crystal  space group  case  functional  remark  result  experiment
Mo4SSe5Te2  P3m1  P3m1 ordering, 12% unlike pairs  PBE0@PBE  -  calculated electronic band gap 1.4 eV  -
Ta2VC3 (tantalum vanadium carbide)  C2/c  -  LDA  doubtful: it includes the strain energy of another functional's geometry  ΔEf -0.6 eV/atom  -
In6PAs3Sb2  P3m1  -2.4% isotropic strain within the (0001) plane  PBEsol  -  calculated electronic band gap 0.0 eV  -
Co3C (tricobalt carbide)  Pnma  -3.6% [100] uniaxial strain, lateral dimensions fixed  LDA  -  magnetic moment per atom 0.7 μ_B/atom  -
MnFe2Ni9 intermetallic  Cmmm  -0.8% isotropic strain within the (001) plane  PBEsol  -  a 4.908 Å; b 14.72 Å; c 3.527 Å; density 9.057 g cm⁻³; average nearest-neighbour interatomic distance 2.439 Å; smallest first-neighbour distance of manganese 2.454 Å  -
Pb2Pd  I4/mmm  -  rev-vdW-DF2  -  calculated electronic band gap 0.0 eV  Pb2Pd (I4/mcm): band gap 0 eV (a metal, no gap)
Er4Eu2Al2Si7 (erbium europium aluminum silicide)  C2/m  -  PBE+U  -  ΔEf -0.6 eV/atom  -
TaNbMoP3  Amm2  -  PET-MAD-S 1.6 (machine-learned potential)  -  ΔEf -0.9 eV/atom  -